{"formula": "orthorhombic Hf1 O8 Si1 Zr2", "sg": "Amm2", "case": "lattice parameters set to HfZr2TiO8 values", "xc": "LAK", "calculated Eg^dir [eV]": 4.033}
{"formula": "α-gallium arsenate", "case": "biaxial ε∥ = +1.5%, (11-20) plane", "xc": "DFT-LDA", "calculated Eg^dir [eV]": 2.938}
{"formula": "tetragonal Ag1 Bi1 O2", "sg": "P4mm", "case": "lattice parameters set to AuBiO2 values", "xc": "DFT (PBE)", "remark": "doubtful: the gap is so narrow that the bands may be crossed or inverted", "calculated Eg^dir [eV]": 0.659}
{"formula": "trigonal LaYS3 (lanthanum yttrium sulfide)", "sg": "P3m1", "case": "+3.6% strain along the [0001] axis, no transverse cell relaxation", "xc": "HSE06 hybrid DFT", "calculated Eg^dir [eV]": 3.234, "experimental value": "unstrained LaYS3 (P21/m): band gap 2.0 eV (at an unstated temperature)"}
{"formula": "6H-silicon carbide", "case": "initial space group P63mc, form 1", "xc": "r2SCAN meta-GGA", "calculated Eg^dir [eV]": 3.551, "experimental value": "SiC (3C, F-43m): smallest direct gap 5.8 eV (X5v-X1c critical point transition, assigned with band calculation, reflectivity)"}
{"formula": "Ba2ZrPbO6", "sg": "I4/m", "xc": "HSE06 hybrid DFT", "calculated Eg^dir [eV]": 3.720}
{"formula": "trigonal Al3 As1 P1 Sb1", "sg": "P3m1", "xc": "PBE+D3(BJ)", "calculated Eg^dir [eV]": 0.589}
{"formula": "trigonal Ga1 In1 N2", "sg": "P3m1", "case": "-1.5% strain along the [11-20] axis, no transverse cell relaxation", "xc": "HSE06@PBE", "calculated Eg^dir [eV]": 1.368, "experimental value": "In0.5Ga0.5N (alloy, wurtzite, P63mc): band gap 1.75 eV (film, 295 K, optical absorption)"}
{"formula": "tetragonal Mg1 O2 Zn1", "sg": "P-4m2", "case": "biaxial ε∥ = -0.75%, (001) plane", "xc": "HSE06@PBE", "calculated Eg^dir [eV]": 3.604, "experimental value": "Mg1 O2 Zn1 (alloy, P63mc): band gap 4.5 eV (film)"}
{"formula": "tetragonal Al1 As1 S2 Se2", "sg": "P-4", "case": "uniaxial strain ε = +2% along [110]", "xc": "HSE06@PBE", "calculated Eg^dir [eV]": 1.964}
{"formula": "monoclinic Al2 As3 In2 Sb1", "sg": "Pm", "xc": "PBEsol+D3(BJ)", "calculated Eg^dir [eV]": 0.484}
{"formula": "orthorhombic Cd1 Hf2 Mg1 O6", "sg": "Pmn21", "xc": "HSE06@PBE", "calculated Eg^dir [eV]": 4.836}
{"formula": "tetragonal O6 Pb1 Sr1 Ti2", "sg": "P4/mmm", "xc": "HSE06 hybrid DFT", "calculated Eg^dir [eV]": 3.425}
{"formula": "tetragonal LiOH (lithium hydroxide)", "sg": "P4/nmm", "case": "uniaxial strain ε = -2.4% along [110]", "xc": "GW (G0W0 from PBE)", "calculated Eg^dir [eV]": 7.475}
{"formula": "trigonal S4 Ti1 Zr1", "sg": "P-3m1", "case": "biaxial ε∥ = +1.2%, (0001) plane", "xc": "HSE06 hybrid DFT", "remark": "doubtful: the step to a band edge, which was taken from another method's bands, may not hold here", "calculated Eg^dir [eV]": 0.991}
{"formula": "hexagonal SnO2 (tin dioxide)", "sg": "P63mc", "case": "(0001) in-plane biaxial strain of +4.5%, no out-of-plane cell relaxation", "xc": "r2SCAN meta-GGA", "calculated Eg^dir [eV]": 1.434, "experimental value": "unstrained SnO2 (P42/mnm): band gap 3.59 eV"}
{"formula": "tetragonal Al3 As2 P1", "sg": "I-4m2", "xc": "HSE06@PBE", "calculated Eg^dir [eV]": 2.537}
{"formula": "trigonal Cd1 Mg1 S3 Zn1", "sg": "P3m1", "xc": "DFT (PBE)", "calculated Eg^dir [eV]": 1.613}
{"formula": "cubic Ag1 Na3 O1", "sg": "Pm-3m", "case": "biaxial ε∥ = -2.4%, (001) plane", "xc": "r2SCAN meta-GGA", "calculated Eg^dir [eV]": 0.862}
{"formula": "trigonal C2 I1 Sc3", "sg": "P-3m1", "xc": "GW (G0W0 from PBE)", "calculated Eg^dir [eV]": 1.134}
{"formula": "beta-tridymite silica", "case": "biaxial ε∥ = -2%, (11-20) plane", "xc": "PBE+D3(BJ)", "calculated Eg^dir [eV]": 6.859, "experimental value": "unstrained SiO2 (P42/mnm): optical gap 8.75 eV (single crystal, 290 K, optical absorption threshold)"}
{"formula": "monoclinic YScO3 (yttrium scandate)", "sg": "P2/m", "xc": "r2SCAN meta-GGA", "calculated Eg^dir [eV]": 4.458}
{"formula": "rhombohedral Li1 Na1 S6 Ta2", "sg": "R3", "xc": "HSE06@PBE", "calculated Eg^dir [eV]": 1.934}
{"formula": "trigonal Hf1 S4 Sn1", "sg": "P-3m1", "case": "at a pressure of 2 GPa", "xc": "LDA+SOC", "calculated Eg^dir [eV]": 1.373}
{"formula": "monoclinic Bi1 Sb1 Te3", "sg": "P21/m", "case": "biaxial ε∥ = +0.5%, (001) plane", "xc": "HSE03", "calculated Eg^dir [eV]": 0.334}
{"formula": "tetragonal Al2 As2 Ga1 P1", "sg": "I-4m2", "case": "at a pressure of 2 GPa", "xc": "HSE06@PBE", "calculated Eg^dir [eV]": 2.196}
{"formula": "hexagonal SrO (strontium oxide)", "sg": "P63/mmc", "case": "P63/mmc symmetry prior to optimization", "xc": "GW (G0W0 from PBE)", "calculated Eg^dir [eV]": 4.152, "experimental value": "SrO (NaCl type, Fm-3m): smallest direct gap 5.79 eV (single crystal, 2 K, direct gap at X point)"}
{"formula": "rhombohedral Ge1 Hf1 Mg2 O6", "sg": "R3", "xc": "PBE0@PBE", "calculated Eg^dir [eV]": 6.478}
{"formula": "rhombohedral Al1 Ga1 N2", "sg": "R3m", "xc": "r2SCAN meta-GGA", "calculated Eg^dir [eV]": 3.010}
{"formula": "β-Ge3N4", "sg": "P63/m", "case": "-0.75% uniaxial strain along [1-100]", "xc": "HSE06@PBE", "calculated Eg^dir [eV]": 3.668}
{"formula": "alpha-quartz germanium dioxide", "sg": "P3221", "case": "biaxial ε∥ = -1%, (10-10) plane", "xc": "HSE06@PBE", "calculated Eg^dir [eV]": 5.130, "experimental value": "unstrained GeO2 (hexagonal, quartz type, P3121): band gap 6.6 eV"}
{"formula": "Ba2ZnTeO6", "sg": "Fm-3m", "xc": "HSE06@PBE", "calculated Eg^dir [eV]": 2.369}